First-principles data

| Compound | Space group | Case | Theory | Remark | Result | measured |
|---|---|---|---|---|---|---|
| NiAs-type MgTe | P63/mmc | +4.5% biaxial strain in the (0001) plane, other dimensions held | TASK | - | directionally averaged hole effective mass (harmonic mean) 0.384 mₑ | - |
| C22H12S2 | P21 | at 4 GPa | rMS-RPBEl | - | directionally averaged hole effective mass (harmonic mean) 1.879 mₑ | - |
| α-Bi2O3 | P21/c | -2% uniaxial strain along [100] | DFT (r2SCAN) | - | directionally averaged hole effective mass (harmonic mean) 1.185 mₑ; total energy per atom referenced to zero strain 1.370 meV atom⁻¹; applied uniaxial stress (σ > 0 for tension) -1.293 GPa | - |
| Ta2NbSbO10 | Pm | +3% biaxial strain in the (010) plane | rev-vdW-DF2 | doubtful | directionally averaged hole effective mass (harmonic mean) 5.387 mₑ | - |
| C6H6IP | P21/m | at 2 GPa | r²SCAN+D3(BJ)-ATM | - | directionally averaged hole effective mass (harmonic mean) 1.670 mₑ | - |
| Ga2B6N5P3 | P3m1 | - | DFT (r2SCAN) | - | directionally averaged hole effective mass (harmonic mean) 0.374 mₑ | - |
| Sr2AlBiO6 | I4/m | - | DFT-PBEsol | doubtful | directionally averaged hole effective mass (harmonic mean) 1.653 mₑ | - |
| Ac2HfN2Te2 | I4/mmm | - | revTPSS | - | directionally averaged hole effective mass (harmonic mean) 0.270 mₑ | - |
| chalcopyrite CuGaS2 | I-42d | - | DFT-PBEsol | - | directionally averaged hole effective mass (harmonic mean) 0.346 mₑ; G_Hill 38.03 GPa; Young's modulus (Voigt–Reuss–Hill average) 99.63 GPa; C11 118.2 GPa; C12 71.07 GPa; C13 72.11 GPa | hole mass 0.69 m_e (chalcopyrite) |
| C8H7ClO2Ru | P-1 | - | rVV10 | doubtful: the cell isn't fully relaxed | directionally averaged hole effective mass (harmonic mean) 7.086 mₑ | - |
| Ag3CuS2 | I41/a | +0.8% biaxial strain in the (001) plane | mTASK | doubtful | directionally averaged hole effective mass (harmonic mean) 1.135 mₑ | - |
| LaSn2BiO6 | R-3 | +1.5% uniaxial strain along [11-20], other dimensions held | DFT-PBEsol | doubtful | directionally averaged hole effective mass (harmonic mean) 1.727 mₑ | - |
| Cs2TaSBr5 | I4mm | - | DFT-PBEsol | doubtful | directionally averaged hole effective mass (harmonic mean) 1.408 mₑ | - |
| Pb3CdSnTe5 | R3m | - | SG4 | - | directionally averaged hole effective mass (harmonic mean) 0.209 mₑ | - |
| WS2 | P-6m2 | +0.75% biaxial strain in the (0001) plane | r²SCAN+D3(BJ) | - | directionally averaged hole effective mass (harmonic mean) 0.674 mₑ; total energy per atom referenced to zero strain 1.877 meV atom⁻¹; average of the two in-plane principal stresses (tension taken as positive) 2.228 GPa | WS2 (single-layer 2H, P63/mmc): hole mass 0.45 m_e (monolayer, doped, 85 K, ARPES) |
| C15H30InN3O3S3 | P-1 | - | r²SCAN+D4 | doubtful | directionally averaged hole effective mass (harmonic mean) 4.619 mₑ | - |
| IAtCl2 | P-1 | - | MVS | - | directionally averaged hole effective mass (harmonic mean) 0.997 mₑ | - |
| Sn2S3Se | - | two-dimensional structure | DFT-PBEsol | - | directionally averaged hole effective mass (harmonic mean) 0.339 mₑ | - |
| Ga3Al2As2Sb3 | I-4m2 | - | DFT (r2SCAN) | - | directionally averaged hole effective mass (harmonic mean) 0.119 mₑ; G_Hill 37.06 GPa; Young's modulus (Voigt–Reuss–Hill average) 92.51 GPa; C11 118.5 GPa; C12 21.91 GPa | - |
| CuFeBr2I2 | P1 | +2% biaxial strain in the (001) plane, other dimensions held | DFT (r2SCAN) | doubtful | directionally averaged hole effective mass (harmonic mean) 2.011 mₑ | - |
| Sn3O4 | P21/c | +1.5% uniaxial strain along [001] | r²SCAN+rVV10 | - | directionally averaged hole effective mass (harmonic mean) 2.074 mₑ; total energy per atom referenced to zero strain 0.969 meV atom⁻¹; applied uniaxial stress (σ > 0 for tension) 1.376 GPa | - |
| BaLiBi | P63/mmc | +5.4% shear strain between [0001] and [1-100] | DFT (r2SCAN) | - | directionally averaged hole effective mass (harmonic mean) 0.200 mₑ; total energy per atom referenced to zero strain 7.599 meV atom⁻¹; shear stress 1.348 GPa | - |
| In2S3 | R-3c | +5.4% shear strain between [11-20] and [1-100] | DFT (r2SCAN) | - | directionally averaged hole effective mass (harmonic mean) 0.665 mₑ; total energy per atom referenced to zero strain 5.812 meV atom⁻¹; shear stress 1.532 GPa | - |
| Li2HgGeS2Se2 | Fmm2 | +1% biaxial strain in the (001) plane | DFT (r2SCAN) | doubtful | directionally averaged hole effective mass (harmonic mean) 0.591 mₑ | - |
| SrIn2SnO6 | R-3 | - | MS1 | doubtful | directionally averaged hole effective mass (harmonic mean) 2.380 mₑ | - |
| C4H6 | C2/m | -0.75% biaxial strain in the (001) plane | r²SCAN+D3(BJ) | doubtful | directionally averaged hole effective mass (harmonic mean) 1.285 mₑ | - |
| HfMo2Se8 | P-3m1 | - | r²SCAN+D3(BJ) | - | directionally averaged hole effective mass (harmonic mean) 0.500 mₑ | - |
| ZrSn2S6 | P-31m | - | WC | - | directionally averaged hole effective mass (harmonic mean) 0.720 mₑ | - |
| Tl2PbBr4 | C2/m | -3.6% uniaxial strain along [100], other dimensions held | DFT (r2SCAN) | - | directionally averaged hole effective mass (harmonic mean) 0.422 mₑ | - |
| Mg2CdS2Te | Cmc21 | +3% biaxial strain in the (001) plane | DFT (r2SCAN) | doubtful | directionally averaged hole effective mass (harmonic mean) 1.557 mₑ | - |
| Ba2SiS4 | Ama2 | on the lattice of Sr2SiS4 | DFT-PBEsol | - | directionally averaged hole effective mass (harmonic mean) 0.680 mₑ | - |
| Na2Ta2Se3S | P3m1 | +1% biaxial strain in the (0001) plane | MGGAC | - | directionally averaged hole effective mass (harmonic mean) 0.618 mₑ | - |